crystal	space group	case	experiment	theory	remark	result
BaO6SrTi2	Pm	neutral antisite strontium on the titanium sublattice, vs. pure elements, 30 atoms/cell	-	GGA-PBEsol	-	E_form 7.54 eV
Mo2S2SeTe	P3m1	neutral antisite sulfur on the selenium sublattice, vs. pure elements, 24 atoms/cell	-	rVV10	-	E_form -0.55 eV
(100) BrClTi surface	P4/nmm	film 9.2 angstroms in thickness	-	GGA-PBEsol	-	maximum spin magnetic moment on a single atom 1.659 Bohr magnetons
Ga2AlP2Sb	P3m1	S substituting for P (next to 1 Al and 3 Ga), 1 in 8	-	r²SCAN	doubtful: it includes the strain energy of another functional's geometry	substitution energy 0.32 eV
MgO4Zn3	Amm2	neutral antisite zinc on the magnesium sublattice, 32-atom host supercell	MgO4Zn3 (alloy, P63mc): band gap = 3.83 eV (film, optical absorption)	DFT-LDA	-	calculated maximum bandgap in the neighbourhood of the Fermi energy 0.965 eV; calculated HOMO-LUMO gap 0.965 eV
(10-10) NiAs-type BiNi surface	P63/mmc	film 7.1 angstroms in thickness	-	GGA-PBE	doubtful: it includes the strain energy of another functional's geometry	E_surf 0.66 J/m^2
rock-salt NaCl	Fm-3m	(110) surface, 8.1 Å film	bulk NaCl (NaCl structure, Fm-3m): band gap = 8.6 eV	MS2	-	calculated Eg (direct) 4.883 eV
SSeW	-	substitutional bromine on the sulfur site in a sheet, site fraction 1/12	-	r²SCAN	doubtful	electron work function 3.56 eV
HfSe2	-	substitutional phosphorus on the selenium site in a sheet, P doping level: 12.5%	-	GGA-PBEsol	-	thickness between the outermost atoms 3.401 Å; ⟨dNN⟩ (dopant site, 3-fold coordination) 2.479 Å; per-atom area change ΔA/A0 4.066 %
monoclinic O2Zr	P21/c	neutral oxygen vacancy defect (3-fold site), 24-atom host supercell	-	GGA-PBEsol	-	mean outward relaxation of the nearest neighbours around the defect 0.003 Å; largest displacement of a host atom 0.084 Å
zinc-blende CdSe	F-43m	-	CdSe (P63mc): volume = 28.05 Å³/atom (diffraction)	PET-OMat-S (machine-learned potential)	-	mean atomic volume 29.9 Å3/atom
AsFeGaMn	P21	-	-	GGA-PBEsol	-	total magnetic moment per atom 0.75 μB per atom